PBE+D3 predicts that an isolated sheet of Janus SnSSe (space group P3m1) (2L) (remark: doubtful) has a conduction band minimum below the vacuum level of 5.60 eV.
PBE+D3(BJ) predicts that an isolated sheet of InSbSe₃ (space group R3m) (1 monolayer) has a hole effective mass m_h* harmonically averaged over directions of 0.380 m_e.
DFT-LDA predicts that Sc₂InAl₃N₆ (10-10) (space group P31m) (film 14.8 angstroms in thickness) (remark: doubtful: it includes the strain energy of another functional's geometry) has a surface energy γ of 1.59 J/m².
PET-MAD-S 1.6 (machine-learned potential) gives a neutral Hf vacancy (next to 2 C and 4 N) in Hf2Zr2CN3 (space group Imm2) (32-atom cell, from the pure elements) a formation enthalpy of 4.05 eV.
GGA-PBEsol predicts that an arsenic dopant on a silicon site in epsilon-FeSi (sublattice concentration 1/16) has a computed electronic gap between occupied and empty levels of 0.000 eV.
SevenNet-0 (machine-learned potential) gives Ga₃Al₂NP₄ (space group R3m) an isotropic shear modulus μ (Hill approximation) of 31.32 GPa, an E_Hill of 83.62 GPa, a stiffness matrix element C11 of 125.4 GPa, a stiffness matrix element C12 of 69.50 GPa, a stiffness matrix element C13 of 55.91 GPa and a stiffness matrix element C33 of 147.1 GPa.
HSE06 hybrid DFT predicts that rock-salt CsF (110) (film 17.1 angstroms in thickness) has a computed minimum vertical band gap of 5.729 eV.
GGA-PBE gives CoAuSi₂ (100) (space group Pmn2₁) (film 5.3 angstroms in thickness) a surface energy γ of 1.26 J/m².
HSE06 hybrid DFT predicts that a magnesium dopant on a manganese site (site 2 of 2) in Li₂Mn₃NbO₈ (space group C2/m) (sublattice concentration 1/6) has a computed largest gap near E_F of 0.846 eV, a computed electronic gap between occupied and empty levels of 0.199 eV, a total spin magnetic moment of the cell of 13 Bohr magnetons and a largest local spin magnetic moment μ_spin of 3.743 Bohr magnetons.
PET-OMAD-S (machine-learned potential) gives rock-salt AgCl (110) (space group Fm-3m) (film 21.2 angstroms in thickness) a surface energy γ of 0.38 J/m².
GGA-PBE gives a vanadium dopant on a titanium site in Sr₂TiSnO₆ (space group I4/m) (sublattice concentration 1/4) a unit cell dimension a of 5.655 angstrom, a unit cell dimension c of 8.070 angstrom, a ⟨d⟩ from the doped site to its 6 NNs of 1.966 angstrom and an atomic volume change ΔΩ/Ω_0 of -0.269 %.
GGA-PBE predicts that Li2Sb2SeS3 (space group Pm) has a highest phonon frequency at q = 0 for the cell used in the calculation of 331.6 cm^-1.
GGA-PBE gives ordered W₀.₅Mo₀.₅Si₂ (010) (space group Cmmm) (film 15.6 angstroms in thickness) (remark: doubtful: it includes the strain energy of another functional's geometry) a surface energy γ of 2.45 J/m².
WC predicts that FeCo₂Pt₃ (010) (space group C2/m) (film 3.8 angstroms in thickness) (remark: doubtful: it includes the strain energy of another functional's geometry) has a surface energy γ of 2.67 J/m².
PET-MAD-S 1.6 (machine-learned potential) predicts that Hf₂TiC₃ (010) (space group Cmmm) (film 20.3 angstroms in thickness) has a surface energy γ of 1.97 J/m².
GGA-PBEsol predicts that the (11-20) surface of MgCd3S2Te2 (space group R3m) (8.7 Å film) has a computed minimum vertical band gap of 1.550 eV.
GGA-PBEsol gives the (010) surface of VWSi4 (space group Cmmm) (3.9 Å film) an avg. NN distance r_NN of 2.473 angstrom, an extent of the slab's atomic coordinates along the surface normal of 2.435 angstrom and a smallest interatomic separation of 2.435 angstrom.
rVV10 gives Bi substituting for Te (next to 3 Sc) in ScGe2SbTe5 (space group P3m1) (1 in 20) a unit cell dimension a of 4.275 angstrom, a ⟨d⟩ from the doped site to its 3 NNs of 3.064 angstrom and an atomic volume change ΔΩ/Ω_0 of -0.090 %.
GGA-PBE predicts that Zr₂CN (space group P4/mmm) has an electronic density of states near the Fermi level (within about 0.4 eV) of 0.260 states/eV per atom and a ΔH_mix relative to ZrN (Fm-3m) and ZrC (Fm-3m) of -47.67 meV atom⁻¹.
MACE-MPA-0 (machine-learned potential) predicts that MnFe₃ (space group P4/mmm) has a mean atomic volume of 11.4 Å³/atom.
PBE0 gives the (001) surface of MgGeO3 (space group C2/m) (22.9 Å film) a conduction band minimum below the vacuum level of 4.00 eV.
PW91 predicts that a sheet of GeBi2Te4 (space group R-3m) (2 layers) has a conduction band minimum below the vacuum level of 3.67 eV.
GGA-PBE gives CoAuAl₃ (space group P3m1) an electronic density of states near the Fermi level (within about 0.4 eV) of 0.267 states/eV per atom.
HSE06@PBE gives ordered AlAs₀.₇₅Sb₀.₂₅ (010) (space group Cm) (film 6.2 angstroms in thickness) a computed minimum vertical band gap of 0.879 eV.
GGA-PBE predicts that Na₃Ag₂F₅ (010) (space group Immm) (film 7.3 angstroms in thickness) has a surface energy γ of 0.22 J/m².
GGA-PBEsol predicts that Zr2Ti2CrN5 (space group Immm) has a mean atomic volume of 10.3 Å³/atom.
PET-MAD-S 1.6 (machine-learned potential) gives ordered Zr₀.₅Ti₀.₅O₂ (001) (space group C2/m) (film 19.4 angstroms in thickness) a surface energy γ of 1.33 J/m².
HSE03 predicts that Cd2P3I (space group C2/c) has a computed minimum vertical band gap of 2.142 eV. In experiments on Cd2P3I (Cc), the band gap is 1.83 eV.
DFT-LDA predicts that GeSiN₂O (space group Cc) has a unit cell dimension a of 9.107 angstrom, a b-axis length of 5.624 angstrom, a unit cell dimension c of 4.969 angstrom, a density ρ of 3.778 g/cc, an avg. NN distance r_NN of 1.695 angstrom and an angle β between the conventional lattice vectors a and c of 90.80 degrees.
HSE06 hybrid DFT gives an arsenic dopant on a carbon site (site 2 of 6) in ZrSiC₂ (space group P3m1) (sublattice concentration 1/24) a computed largest gap near E_F of 1.187 eV, a computed electronic gap between occupied and empty levels of 0.000 eV and a largest local spin magnetic moment μ_spin of 0.063 Bohr magnetons.
GGA-PBEsol predicts that ordered MgTe₀.₂₅S₀.₇₅ (space group Pm-3m) has a density ρ of 3.386 g/cc, an avg. NN distance r_NN of 2.700 angstrom, a unit cell dimension a of 5.400 angstrom, an avg. distance from Te to its 6 NNs of 2.700 angstrom and an avg. distance from S to its 6 NNs of 2.700 angstrom.
PBEsol+D3(BJ) predicts that the neutral beryllium vacancy in ordered BeSe₀.₇₅S₀.₂₅ (space group P-43m) (periodic cell with 64 atoms) (remark: doubtful: the moment doesn't fit the electron count, so bands are partly filled on this k-mesh) has a total spin magnetic moment of the cell of 1.499 Bohr magnetons and a largest local spin magnetic moment μ_spin of 0.139 Bohr magnetons.